DFT results

According to GGA-PBE, U2Ir2Ge3Sb in Immm, No. 71 has a density of 12.36 g/cm³, an energy above competing phases of 88 meV/atom, a cohesive energy of 5.53 eV/atom and a states at Fermi level of 1.28 per eV per atom.

Experimentally, Li2BaGeS4 (I-42m) has a band gap of 3.66 eV (powder). According to DD-r2SCANH with spin-orbit coupling, Li2BaGeS4 in I-42m, No. 121 has a theoretical band gap of 4.0 eV.

At the r2SCAN+U level, MgMn19O20 in Pm, No. 6 shows a formation energy of -2.0 eV per atom.

At the r²SCAN level, ScCoAl in R-3m, No. 166 shows a volume of 16 Å³ per atom.

According to r²SCAN, RbEuCl3 in Pnma, No. 62 has a volume of 33 Å³ per atom.

According to r²SCAN, NH4FeS2 in I-42d, No. 122 has a density of 2.10 g/cm³, an energy above competing phases of 19 meV/atom and a cohesive energy of 3.53 eV/atom.

At the HSE06 with spin-orbit coupling level, RbAcS2 in P63/mmc, No. 194 shows a theoretical band gap of 3.8 eV.

In the lab, InGaS3 (P61) shows a band gap of 2.73 eV (imaging spectroscopic ellipsometry). According to HSE, InGaS3 in R3m has a theoretical least direct gap of 1.98 eV.

At the GGA-PBE level, Gd2MgCu in Fm-3m, No. 225 shows a density of 6.74 g/cm³, an energy above competing phases of 105 meV/atom, a cohesive energy of 3.17 eV/atom and a states at Fermi level of 0.98 per eV per atom.

In experiments on KNi2Se2 (I4/mmm), the superconducting temperature is 0.8 K (by heat capacity, on a powder). According to anisotropic Eliashberg theory in PBEsol, KNi2Se2 in I4/mmm, No. 139 has a superconducting temperature by anisotropic Eliashberg theory of 4.2 K.

At the r2SCAN+rVV10 level, AgRuF7 in C2/c, No. 15 shows a theoretical least direct gap of 0.83 eV.

According to r2SCAN+rVV10, ScTeI in P3m1, No. 156 has a magnetic moment of 0.0 μB per atom.

At the r²SCAN level, Li12LaMg16 in I-43m shows a volume of 22 Å³ per atom.

According to HSE, K5AuAs2 in P63/mmc, No. 194 has a theoretical least direct gap of 1.04 eV.

According to r²SCAN, SrAlSi2 in P-3m1, No. 164 has a magnetic moment of 0.0 μB per atom.

At the r²SCAN level, BaTc2Ge2 in I4/mmm shows a density of 7.23 g/cm³, an energy above competing phases of 117 meV/atom, a cohesive energy of 4.72 eV/atom and a states at Fermi level of 0.51 per eV per atom.